* O3-sodium cobalt oxide: Boltzmann equation in r2SCAN+U lattice thermal conductivity (κxx + κyy + κzz)/3 at room temperature (r2SCAN, BTE) 40.67 W/m-K [lab value: thermal conductivity = 37 W/(m K) (in the basal plane, 300 K)]
* As4 Ir4 Na3 (space group I-43m, #217): r²SCAN atomic volume 19.3 Å3/atom
* Cl2 N1 Ti2 (space group P-3m1, #164): r2SCAN+rVV10 mean plasma frequency ωp,∥ parallel to the layers 4.37 eV
* NaCaF3 (space group R3c): r2SCAN+rVV10 magnetic moment 0.00 μB/atom
* Ag1 C2 N2 Tl1 (space group P4/mmm, #123): r²SCAN optical permittivity ε_opt 3.55, lowest optical phonon frequency at Γ 26 cm⁻¹, wavenumber of the highest vibrational mode at the Brillouin zone center with TO–LO splitting 2186 cm⁻¹
* dibarium nitride (Ba2N) (space group R-3m, #166): r2SCAN+rVV10 ΔEf -0.64 eV/atom
* potassium germanium trichloride (KGeCl3) (space group R3c, #161): HSE calculated band gap 4.17 eV
* As2O3Te2Cl8 (space group I41/amd): r2SCAN+rVV10 ΔEf -0.94 eV/atom